DFT results

Cu2 S4 Sn1 Tl2 (Ibam, No. 72) by vdW-DF2 (remark: it relaxed far from the starting structure) → theoretical band gap 0.9 eV [lab value: band gap = 1.4 eV (powder)]
zircon-type yttrium chromate(V) by HSE06 → lattice constant a 7.112 Å, lattice constant c 6.216 Å [lab value: a = 7.089, c = 6.281 Å (zircon, 300 K, powder XRD)]